Compound	Symmetry	Theory	Result	experiment
CaC2	I4/mmm	revPBE+D3	heat of formation 0.0 eV atom⁻¹	formation enthalpy = -59.8 kJ/mol (C11, 298 K)
EuZnGeS4	No. 70	r2SCAN meta-GGA	spin moment at the Eu site 6.83 μ_B	-
NbS2Cl2	C2/m	LAK	a-axis length 6.382 Å; unit-cell parameter b 11.252 Å; c-axis lattice parameter 6.812 Å; angle between the a and c axes 111.11 deg	a = 6.278, b = 11.091, c = 6.693 Å (crystal structure determination, on the paper's own axes)
CdI2-type MgI2	-	HSE06, corrected for spin-orbit coupling	theoretical minimum direct band gap 4.43 eV	-